First-principles data

crystal, symmetry, system, functional, theoretical band gap [eV], measured
BiNO₂F₆, Cmmm, under 3 GPa pressure, HSE06+D3, 5.17, -
CdZnIn4O8, R3m, +0.8% biaxial strain in the (0001) plane, HSE06, 2.07, -
CdBa₂Te₂F₂, P-4m2, constrained to the Ba₂ZnTe₂F₂ lattice, HSE06, 2.71, -
scheelite VLuO₄, -, (110) in-plane biaxial strain of +0.5%, mBEEF, 2.87, unstrained VLuO4 (I41/amd): band gap = 3.79 eV (normal-incidence reflectance maximum)
Li₂KF₃, Immm, (010) in-plane biaxial strain of +0.8%, HSE06, 9.31, -
W₂Nb₂VTaC₆, Amm2, -, HSE06, 0.00, -
Au₂Pd₂Mo, P-3m1, -, LAK, 0.00, -
RbICl₂, R-3m, -, r2SCAN, 2.41, -
B2 AlPd, Pm-3m, -, WC, 0.00, -
wolframite-type VInO₄, P2/c, -, TASK, 2.28, -
TaTi₂Ge₃, Pmmm, -, HSE06, 0.00, -
Sc₂SbSe, P4/mmm, constrained to the Sc₂AsSe lattice, TPSS, 0.00, -
InAg₄Y₃Se₈, C2/m, constrained to the Y₃Ag₄InS₈ lattice, M05, 2.36, -
ordered BaSe₀.₈Te₀.₂, Immm, -, GW (G₀W₀@HSE06), 3.12, -
GaAgGeSe₄, I-4, uniaxial strain ε = +2.4% along [100], evGW0@r2SCAN, 2.37, "unstrained Ag0.5Ga0.5Ge0.5Se2 (alloy, I-42d): band gap = 1.85 eV (optical absorption)"
Mo₂Ti₂N₃, I4/mmm, -, PBEsol+DMFT, 0.00, -
Ti₃TaSb₂P₂, P3m1, -, r2SCAN, 0.00, -
SnSeTe, P-3m1, (0001) in-plane biaxial strain of +3%, LDA (VWN), 0.00, -
NbOCl₂Br, C2/m, under 8 GPa pressure, HSE06+D3(BJ), 2.86, -
SrAlGaB2O7, R3, -3% biaxial strain in the (0001) plane, LDA, 4.18, -
MgO, P3m1, on the lattice of ZnO, GW (G₀W₀@HSE06), 6.80, "unstrained MgO (rock-salt, Fm-3m): band gap = 8.0 eV (approximate value)"
AgCsBr₂, P4/nmm, -, DD-r2SCANH, 4.56, -
AgHf₂, I4/mmm, -, BEEF-vdW, 0.00, -
zinc-blende InP, F-43m, "+2.4% uniaxial strain along [110], other dimensions held", PBEsol+D3, 0.30, "unstrained InP (sphalerite, F-43m): band gap = 1.35 eV (at Γ)"
A-La₂O₃, -, uniaxial strain ε = -0.75% along [1-100], r2SCAN0, 6.34, "unstrained La2O3 (P-3m1): band gap = 5.4 eV (single crystal, optical absorption edge)"
Cs2ScAlTe4, C2, -, HSE06, 2.82, -
CdAgLaSb₂, P3m1, under 3 GPa pressure, HSE06, 0.47, -
BeK₄P₂, R-3m, -, PBEsol+D3(BJ), 1.34, -
CuAgSi, F-43m, -, optB88-vdW, 0.00, -
AlIrF₆, R-3, -, HISS, 5.80, -
ZrP₂O₆F₂, P-3m1, (0001) in-plane biaxial strain of +3%, PBEsol, 3.81, -
In₄NAs₂P, P3m1, -, HSE06, 0.00, -